## ordered Hf₀.₅Ti₀.₅N (C2/m, No. 12), R-3m ordering
r²SCAN results
volume: 11 Å³ per atom

## ordered Hf₀.₂₅Ti₀.₇₅Si (Pmc2₁, No. 26)
LDA results
volume: 15 Å³ per atom

## HfTiVN₃ (I4mm, No. 107)
MACE-MPA-0 (machine-learned potential) results
volume: 10 Å³ per atom

## YSi₂TaO₈ (I-4m2, No. 119), -2% axial strain in the [100] direction
GGA-PBE results
volume: 11 Å³ per atom

## C54-TiSi₂, (001)-plane biaxial strain: +1%
PET-OMat-S (machine-learned potential) results
volume: 14 Å³ per atom
lab value: unstrained TiSi2 (Fddd): volume = 14.14 Å³/atom (diffraction)

## CdIn₂ (Fm-3m, No. 225)
GGA-PBE results
volume: 29 Å³ per atom

## 3R-WS2 (R3m), -2% biaxial strain in the (10-10) plane
GFN1-xTB (tight binding) results
volume: 16 Å³ per atom
lab value: unstrained WS2 (R3m): volume = 17.74 Å³/atom (diffraction)

## PdCdSi (Fmmm, No. 69), at a pressure of 4.5 GPa
PET-MAD-S 1.6 (machine-learned potential) results
volume: 16 Å³ per atom